DFT results

Formula; Space group; Case; Method; Remark; Result; experimental value
CrSbO4; Cmmm; start: HSE06; DFT (HSE06); -; Eg (HSE06 starting point for G₀W₀) 2.98 eV; -
NaAuF6; P4_2/mcm, no. 132; spin-unpolarized; PBE; -; heat of formation -1.5 eV per atom; -
W16O43Cl10; P2, no. 3; -; r2SCAN; -; volume 22 A^3/atom; -
RbFeBrCl2; Ibam, no. 72; -; r2SCAN; -; heat of formation -1.5 eV per atom; -
BiMnSe2Br; R-3m, no. 166; -; HSE06; -; "band gap narrowing due to parallel spin alignment (HSE06) 0.01 eV; HSE06 band gap in the ferromagnetic state 1.48 eV"; -
YbVO4; I41/a; -; r2SCAN; -; "maximum local magnetic moment 0.94 μ_B; magnetization 0.17 T; energetic preference for ferromagnetism over the lowest-lying alternative ordering 1 meV per magnetic atom"; -
Na2Ag4Se2S; P-6m2, no. 187; -; r2SCAN; -; volume 22 A^3/atom; -
Sc2V7O10; P-1, no. 2; -; r²SCAN+U; the magnetic order is undecided; net spin moment 0.2 μ_B/atom; -
Na3PbF6; P21/c; -; r2SCAN; -; volume 14 A^3/atom; -
CsIn2I6; F222, no. 22; -; PBE; -; heat of formation -0.8 eV per atom; -
PaTaO5; C2/c, no. 15; -; r2SCAN; -; heat of formation -3.5 eV per atom; -
BaTm2O4; Fd-3m, no. 227; -; r²SCAN+rVV10; -; volume 17 A^3/atom; -
CaYMnGe2; Cmcm, no. 63; -; r2SCAN; -; energetic preference for ferromagnetism over the lowest-lying alternative ordering -338 meV per magnetic atom; -
Ce2Si3B; P6/mmm, no. 191; -; PBE; -; net spin moment 0.0 μ_B/atom; -
NiCr2S2Cl4; P-1, no. 2; -; r2SCAN; -; volume 21 A^3/atom; -
AgBiS2 (silver bismuth sulfide); P-3m1, no. 164; -; DD-r²SCANH with spin-orbit coupling; -; lowest direct band-to-band transition energy minus band gap in DD-r2SCANH 0.50 eV; -
KAgFe2Te4; P2, no. 3; -; r²SCAN+rVV10; -; heat of formation -0.3 eV per atom; -
SrHfO3 (strontium hafnate); R-3c, no. 167; -; HSE06; -; calculated bandgap energy 5.8 eV; SrHfO3 (cubic perovskite, Pm-3m): band gap = 6.1 eV
NaNiAlO4; P2/m, no. 10; -; r²SCAN+rVV10; -; "mass density 4.32 g/cm^3; decomposition energy ΔEd (compound minus competing phases) 110 meV/atom; cohesive energy per atom 4.98 eV per atom"; -
LiAlTe2 (lithium aluminum telluride); P4_12_12, no. 92; -; HSE06; -; calculated smallest direct gap 3.27 eV; -
Li3CuF6; R-3, no. 148; -; r2SCAN; -; net spin moment 0.0 μ_B/atom; -
Na4MnOF4; P4/nmm; -; r2SCAN; -; "mass density 3.39 g/cm^3; decomposition energy ΔEd (compound minus competing phases) 33 meV/atom; cohesive energy per atom 4.10 eV per atom"; -
Tl2Co3O8; R-3m, no. 166; -; r2SCAN; the magnetic order is undecided; net spin moment 0.1 μ_B/atom; -
LiNiO2; C2; -; r²SCAN+U+rVV10; -; "mass density 4.97 g/cm^3; decomposition energy ΔEd (compound minus competing phases) 18 meV/atom"; LiNiO2 (R-3m): density = 4.8 g/cm³
CoMnFe2O6; R3, no. 146; -; r²SCAN+U; -; heat of formation -1.7 eV per atom; -
LaCoGe; P4/nmm, no. 129; -; r2SCAN; -; volume 21 A^3/atom; volume = 20.60 Å³/atom (diffraction)
Rb2NaAu3Bi2; C2/m, no. 12; -; r²SCAN+rVV10; -; "mass density 8.33 g/cm^3; decomposition energy ΔEd (compound minus competing phases) 13 meV/atom; cohesive energy per atom 2.79 eV per atom"; -
NaVSiO5; C2/c; compare: mixture; RPBE against the same mixture; -; RPBE energy relative to the mixture of competing phases 188 meV/atom; -
Cs3Rb2Ca2Cl9; I4/mmm; -; r²SCAN+rVV10; -; heat of formation -2.5 eV per atom; -
NaHoF4; P4/nbm; -; r²SCAN+rVV10; -; heat of formation -4.1 eV per atom; NaHoF4 (alloy, P-6): formation enthalpy = -2308 kJ/mol (298 K, oxide melt solution calorimetry)
Na2NpF6; P321, no. 150; -; r²SCAN+rVV10; -; volume 12 A^3/atom; -
Mn3RhGe4; R3, no. 146; -; r2SCAN; -; heat of formation -0.2 eV per atom; -